With MACE-MPA-0 (machine-learned potential), we obtain for Al1 As1 In2 P2 in #119 (remark: without LO-TO splitting) a highest-frequency Γ mode without LO–TO splitting of 378 cm^-1. As measured, CaCl2 (Pnnm) has a band gap of 10.5 eV (single crystal, XPS and quantum yield). Calculations on orthorhombic CaCl₂ in #58 with PW91 yield a calculated minimum direct energy gap of 5.304 eV. Calculations on Ag1 Co1 in #187 with SevenNet-l3i5 (machine-learned potential) yield a lowest optical phonon frequency at Γ (imaginary shown as negative) of 90.72 cm^-1. Calculations on Cu2GaAlO4 in P-3m1 (+2.4% biaxial strain in the (0001) plane) with PBEsol yield an out-of-plane strain normal to (0001) of -0.913 %. With LDA, we obtain for double perovskite Ba₂CoWO₆ (remark: doubtful: it includes the strain energy of another functional's geometry) an enthalpy of formation of -2.78 eV atom⁻¹. With PBEsol, we obtain for Al1 As1 P1 Tl1 in #156 a c44 of 23.79 GPa, a Poisson's ratio (Hill) of 0.298, a longitudinal acoustic velocity (polycrystalline average) of 4.238 km s⁻¹, a transverse sound velocity vt of the polycrystalline aggregate of 2.273 km s⁻¹ and a Debye temperature (elastic) of 259.1 K. With r2SCAN, we obtain for rock-salt YSe in Fm-3m a N(E) within ~0.2 eV of EF of 0.495 states/eV per atom and an average vF of 8.555 10⁵ m/s. Calculations on Ga2 In2 Se1 Te3 in #42 with SCAN (remark: doubtful: it includes the strain energy of another functional's geometry) yield an enthalpy of formation of -0.31 eV atom⁻¹. With MACE-MPA-0 (machine-learned potential), we obtain for Ge1 Mg1 P4 Si2 in #82 an enthalpy of formation of -0.17 eV atom⁻¹. With MACE-MPA-0 (machine-learned potential), we obtain for Cd1 Fe4 Ge1 Mn2 in #166 an arithmetic mean of the Voigt and Reuss shear moduli of 39.16 GPa, a Young's modulus (Voigt–Reuss–Hill average) of 107.2 GPa, a c11 of 246.9 GPa, a c12 of 95.07 GPa, a c13 of 82.28 GPa and a c33 of 211.7 GPa. Calculations on La5YO9 in P3m1 with MACE-MPA-0+D3(BJ) (machine-learned potential) (remark: without LO-TO splitting) yield a highest-frequency Γ mode without LO–TO splitting of 512 cm^-1. Calculations on Al1 N2 Y1 in #12 with HSEsol yield a calculated minimum direct energy gap of 1.509 eV. Measurements on As1 Ga1 (F-43m) at ambient pressure find a volume of 22.59 Å³/atom (diffraction). With PBE+D3(BJ), we obtain for As1 Ga1 in #194 (pressurized to 4 GPa) a cell volume per atom of 18.1 Å3/atom. Calculations on Fe1 Mn1 Ni3 Pt3 in #115 with PBE yield a cell volume per atom of 13.3 Å3/atom. Experiment gives unstrained BN (hexagonal, P63/mmc) a band gap of 6.4 eV (approximate). With LDA, we obtain for h-BN in P63/mmc (+3.6% uniaxial strain along [1-100]) a calculated band gap of 3.24 eV. Calculations on AlSb in F-43m (-2% uniaxial strain along [111]) with PBE yield a lowest optical phonon frequency at Γ (imaginary shown as negative) of 306.9 cm^-1.